Simulation summary

Ga4AlAs3Sb2 (space group R3m, no. 160), -2.4% (10-10) biaxial strain; r²SCAN; volume: 24.3 Å3/atom
Ta3Hg (space group Pm-3n, no. 223); SevenNet-0 (machine-learned potential); volume: 18.5 Å3/atom
SrBi2S6 (space group P-31m, no. 162), +1% [1-100] uniaxial strain; SevenNet-l3i5 (machine-learned potential); volume: 28.4 Å3/atom
KTlZn2F6 (space group Fm-3m, no. 225); PET-MAD-S 1.6 (machine-learned potential); volume: 13.6 Å3/atom
W4AuSnC2 (space group P-6m2, no. 187); rVV10; volume: 15.0 Å3/atom
HfNb2O7 (space group Pa-3, no. 205), pressure: 4 GPa; r²SCAN; volume: 17.1 Å3/atom
CaMgYWO6 (space group Cm, no. 8); TM; volume: 12.6 Å3/atom
Pb2SnSe2Te (space group P3m1, no. 156); BEEF-vdW; volume: 32.0 Å3/atom
titanium arsenide (space group P63/mmc, no. 194), pressure: 2.5 GPa; DFT-LDA; volume: 16.1 Å3/atom
ordered In0.5Ga0.5P (space group P3m1, no. 156); PBEsol+D3(BJ); volume: 22.5 Å3/atom
InGa2N2As (space group Imm2, no. 44), -1.5% (001) biaxial strain; MS-PBEl; volume: 16.1 Å3/atom
PtTe (space group P42/mmc, no. 131); SevenNet-0 (machine-learned potential) (remark: doubtful: it relaxed to a cell whose proportions differ from the given one's by over 8%); volume: 26.6 Å3/atom [lab value: PtTe (P63/mmc): volume 19.93 Å³/atom (diffraction)]
CoFBr (space group P21/m); BEEF-vdW; volume: 20.3 Å3/atom
TaCo3S4 (space group P-43m); r²SCAN (remark: not the ground state; doubtful: the cells may be in different spin or electronic states, so their differences needn't come from the stated change); volume: 19.3 Å3/atom
BiSb3Te6 (space group Cm, no. 8); r2SCAN+D3(BJ); volume: 33.9 Å3/atom
InGa3PSb3 (space group R3m); r²SCAN; volume: 28.0 Å3/atom
Cu2BiAlOSe3 (space group P1); SevenNet-0 (machine-learned potential); volume: 20.6 Å3/atom
CdZnSeTe (space group R3m, no. 160); Stillinger-Weber (force field); volume: 27.8 Å3/atom
KGaGeSeS3 (space group P1, no. 1); SevenNet-l3i5 (machine-learned potential); volume: 29.1 Å3/atom
InAlB2P4 (space group Pmm2, no. 25), pressure: 10 GPa; DFT-LDA; volume: 15.0 Å3/atom
Ga3Al2P4As (space group R3m, no. 160); GFN1-xTB (tight binding); volume: 22.1 Å3/atom
ordered VI0.75Br1.25 (space group Cm, no. 8); r2SCAN+rVV10 (remark: not the ground state); volume: 28.4 Å3/atom
CaAg2In (space group Fm-3m, no. 225); TPSS; volume: 21.4 Å3/atom
Mn4CN (space group Fdd2, no. 43); r2SCAN+rVV10; volume: 10.2 Å3/atom